{"compound": "tellurium", "space_group": "No. 152", "method": "DFT-HSE06", "calculated largest gap near EF [eV]": 0.953, "calculated electronic gap between occupied and empty levels [eV]": 0.953, "experiment": "band gap 0.33 eV"}
{"compound": "MgZn5S3Se3", "space_group": "No. 6", "method": "DFT-HSE06", "calculated largest gap near EF [eV]": 2.878, "calculated electronic gap between occupied and empty levels [eV]": 2.878}